First-principles data

rVV10 predicts that C$_{4}$H$_{10}$O (P1) (at 1.5 GPa) (remark: doubtful) has a b of 5.273 Å and a ΔV/V$_{0}$ of -8.384 %. When C4H10O (P1) is measured, a = 5.101, b = 5.531, c = 9.032 Å (110 K, powder X-ray diffraction, on the paper's own axes). DFT-PBEsol predicts that SiO2 (P21) has a b of 8.337 Å, a length of lattice vector c of 5.088 Å, a mass density of 2.157 g/cm3, a mean nearest-neighbor separation of 1.615 Å and a β angle of the conventional unit cell of 119.4 deg. In the lab, SiO2 (tridymite, orthorhombic) shows a density of 2.27 g/cm³. DFT (r2SCAN) gives TiNbRh$_{6}$Pb$_{4}$ (Cmmm) (remark: doubtful) a b of 19.38 Å. r2SCAN+D3(BJ) predicts that C$_{34}$H$_{42}$N$_{6}$NiS$_{4}$ (P-1) has a b of 8.160 Å, a length of lattice vector c of 15.86 Å, a mass density of 1.371 g/cm3, a mean nearest-neighbor separation of 1.165 Å, a shortest C–X distance (X in the first shell) of 1.079 Å and a longest center-to-vertex distance in the C coordination polyhedron of 1.465 Å. r2SCAN+D3(BJ) gives C7H10O5 (P21) (at 1 GPa) (remark: doubtful: two programs disagree under rVV10) a b of 7.548 Å and a ΔV/V$_{0}$ of -6.314 %. r2SCAN+D3(BJ) predicts that C2H4N4 (P21/c) (at 1.5 GPa) has a b of 11.81 Å, a length of lattice vector c of 9.157 Å, a mass density of 1.480 g/cm3, a mean nearest-neighbor separation of 1.111 Å, a shortest H–X distance (X in the first shell) of 1.026 Å and a longest center-to-vertex distance in the H coordination polyhedron of 1.040 Å. Measurements on C2H4N4 (P21/c) find a = 3.787, b = 12.409, c = 9.118 Å (single crystal, 200 K, single-crystal X-ray diffraction, on the paper's own axes). HSE06+D3 gives C26H8Br2F14N2O4 (P-1) (remark: doubtful: two programs disagree under rVV10) a b of 11.10 Å and a length of lattice vector c of 11.52 Å. HSE06+D3 predicts that pentacene (P-1) (at 0.5 GPa) has a b of 7.648 Å, a length of lattice vector c of 14.32 Å, a mass density of 1.427 g/cm3, a mean nearest-neighbor separation of 1.151 Å, a shortest C–X distance (X in the first shell) of 1.082 Å and a longest center-to-vertex distance in the C coordination polyhedron of 1.447 Å. Measurements on C22H14 (P-1) find a = 6.239, b = 7.636, c = 14.33 Å (single crystal, 90 K, single-crystal XRD, on the paper's own axes). DFT (r2SCAN) gives BaIrIn$_{2}$ (Cmcm) (remark: doubtful) a b of 11.64 Å. As measured, it has a = 4.433, b = 11.513, c = 8.06 Å (diffraction, on the paper's own axes). hybrid DFT (HSE06) gives AlAu$_{3}$O$_{6}$ (C2/m) (+0.5% uniaxial strain along [010]) a b of 6.131 Å, a length of lattice vector c of 4.404 Å, a mass density of 9.675 g/cm3, a mean nearest-neighbor separation of 1.930 Å, a shortest Al–X distance (X in the first shell) of 1.894 Å and a longest center-to-vertex distance in the Al coordination polyhedron of 1.954 Å. DFT-PBEsol predicts that K$_{2}$HgCl$_{4}$ (C2/m) has a b of 4.159 Å, a length of lattice vector c of 7.950 Å, a mass density of 3.498 g/cm3, a mean nearest-neighbor separation of 2.746 Å and a β angle of the conventional unit cell of 120.3 deg. r2SCAN+D3(BJ) predicts that C$_{5}$H$_{5}$NO$_{3}$S (P2$_{1}$/c) (remark: doubtful: two programs disagree under rVV10) has a b of 15.21 Å. Experimentally, it has b = 15.583 Å (single crystal, 298 K, single-crystal X-ray diffraction, on the paper's own axes). r2SCAN+D3(BJ) gives C4H6 (C2/m) (remark: doubtful) a b of 6.214 Å and a length of lattice vector c of 3.960 Å. As measured, it has a = 7.159, b = 6.455, c = 4.078 Å (5 K, high-resolution neutron powder diffraction, on the paper's own axes). DFT-PBEsol gives Ca$_{3}$Ga$_{4}$Si$_{2}$ (C2/m) (remark: doubtful) a b of 4.168 Å. HSE06+D3 gives dinitrogen oxide (Pnma) a b of 5.776 Å, a length of lattice vector c of 5.473 Å, a mass density of 1.516 g/cm3, a mean nearest-neighbor separation of 1.146 Å, a shortest O–X distance (X in the first shell) of 1.187 Å and a longest center-to-vertex distance in the O coordination polyhedron of 1.187 Å. In the lab, N2O (solid, Pa-3) shows a density of 1.605 g/cm³ (78 K). HSE06+D3 gives SbNO$_{2}$F$_{6}$ (Cmmm) (at 4 GPa) (remark: doubtful: two programs disagree under rev-vdW-DF2) a b of 6.518 Å and a ΔV/V$_{0}$ of -15.43 %. Experimentally, SbNO2F6 (Cmmm) has a = 6.812, b = 7.352, c = 5.566 Å (150 K, X-ray diffraction, on the paper's own axes). DFT (r2SCAN) predicts that CoNi$_{3}$Si$_{4}$ (Pmc2$_{1}$) (-4.5% biaxial strain in the (001) plane) has a b of 5.405 Å, a mass density of 6.418 g/cm3, a mean nearest-neighbor separation of 2.238 Å, a shortest Ni–X distance (X in the first shell) of 2.248 Å and a (001) out-of-plane strain of 4.490 %. DFT (r2SCAN) predicts that In4CdS3 (P2/c) (remark: doubtful: two programs disagree under PBEsol) has a b of 8.581 Å. DFT (r2SCAN) gives silver(I) dicyanamide (Cmcm) (+1% uniaxial strain along [001]) a b of 6.017 Å, a mass density of 3.352 g/cm3, a mean nearest-neighbor separation of 1.332 Å, a shortest Ag–X distance (X in the first shell) of 2.046 Å, a longest center-to-vertex distance in the Ag coordination polyhedron of 2.046 Å and a mean ε$_{trans}$ of -0.387 %. r2SCAN+D3(BJ) predicts that C$_{3}$H$_{20}$Cl$_{2}$N$_{2}$O$_{5}$Pt (P-1) (remark: doubtful: two programs disagree under rVV10) has a b of 7.661 Å. In the lab, C3H20Cl2N2O5Pt (P-1) shows a = 6.197, b = 8.163, c = 12.978 Å (single crystal, 150 K, single-crystal X-ray diffraction, on the paper's own axes). HSE06+D3 predicts that carbon dioxide (Pnma) (remark: doubtful: two programs disagree under rev-vdW-DF2) has a b of 5.291 Å. rVV10 predicts that C$_{17}$H$_{13}$F$_{3}$O$_{5}$S (P-1) (at 2 GPa) has a b of 9.042 Å, a length of lattice vector c of 10.90 Å, a mass density of 1.811 g/cm3, a mean nearest-neighbor separation of 1.220 Å, a shortest O–X distance (X in the first shell) of 1.365 Å and a longest center-to-vertex distance in the O coordination polyhedron of 1.603 Å. DFT (r2SCAN) gives Ag$_{2}$CuF$_{4}$ (Cmce) (+1% biaxial strain in the (001) plane) (remark: doubtful) a b of 7.789 Å, a length of lattice vector c of 5.968 Å, a longest center-to-vertex distance in the Ag coordination polyhedron of 2.512 Å and a (001) out-of-plane strain of -1.585 %. HSE06+D3 gives carbon bisulfide (Cmce) (at 1 GPa) a b of 5.304 Å, a length of lattice vector c of 9.123 Å, a mass density of 1.686 g/cm3, a mean nearest-neighbor separation of 1.541 Å, a shortest C–X distance (X in the first shell) of 1.541 Å and a longest center-to-vertex distance in the C coordination polyhedron of 1.541 Å. As measured, CS2 (Cmce) has a = 6.344, b = 5.524, c = 8.997 Å (single crystal, 143 K, single-crystal X-ray diffraction, on the paper's own axes). As measured, CS2 (Cmce) at ambient pressure has a density of 1.554 g/cm³. DFT (r2SCAN) predicts that AgCu$_{2}$O$_{4}$ (Imma) (-1% biaxial strain in the (010) plane) has a b of 10.17 Å, a length of lattice vector c of 5.798 Å, a mass density of 5.679 g/cm3, a mean nearest-neighbor separation of 1.879 Å, a shortest Cu–X distance (X in the first shell) of 1.853 Å and a longest center-to-vertex distance in the Cu coordination polyhedron of 1.859 Å. HSE06+D3 predicts that C$_{18}$H$_{24}$N$_{2}$O$_{4}$ (P-1) has a b of 6.829 Å, a length of lattice vector c of 12.10 Å, a mass density of 1.332 g/cm3, a mean nearest-neighbor separation of 1.126 Å, a shortest O–X distance (X in the first shell) of 1.014 Å and a longest center-to-vertex distance in the O coordination polyhedron of 1.276 Å. Experimentally, it has a = 5.226, b = 6.893, c = 12.162 Å (single crystal, 93 K, single-crystal X-ray diffraction, on the paper's own axes). r2SCAN+D3(BJ) gives C$_{6}$H$_{2}$F$_{4}$O$_{2}$ (P2$_{1}$/c) (remark: doubtful) a b of 4.713 Å, a length of lattice vector c of 9.973 Å, a shortest F–X distance (X in the first shell) of 1.338 Å and a longest center-to-vertex distance in the F coordination polyhedron of 1.340 Å. DFT (r2SCAN) gives Au6Cu5 (Immm) a b of 6.940 Å, a mass density of 14.75 g/cm3 and a mean nearest-neighbor separation of 2.645 Å. DFT (r2SCAN) predicts that VAu$_{4}$ (C2/m) (+3% biaxial strain in the (100) plane) has a b of 4.111 Å and a mass density of 16.06 g/cm3. DFT (r2SCAN) predicts that BaCu$_{3}$O$_{4}$ (Cmmm) (-0.75% uniaxial strain along [100]) (remark: doubtful: the cells may be in different spin or electronic states, so their differences needn't come from the stated change) has a b of 11.03 Å, a length of lattice vector c of 3.965 Å, a mass density of 5.438 g/cm3, a mean nearest-neighbor separation of 2.029 Å, a shortest Cu–X distance (X in the first shell) of 1.911 Å and a longest center-to-vertex distance in the Cu coordination polyhedron of 1.958 Å. Experimentally, BaCu3O4 (Cmmm) has a = 5.54, b = 10.97, c = 3.94 Å (diffraction, on the paper's own axes). HSE06+D3 gives corrosive sublimate (Pnma) (+1.5% biaxial strain in the (100) plane) (remark: doubtful: two programs disagree under rev-vdW-DF2) a b of 6.268 Å. In the lab, HgCl2 (Pnma) shows a = 12.735, b = 5.963, c = 4.325 Å (diffraction, on the paper's own axes). DFT-PBEsol predicts that Y$_{2}$Rh$_{2}$Co (Immm) (at 15 GPa) (remark: doubtful) has a b of 5.357 Å and a length of lattice vector c of 7.916 Å.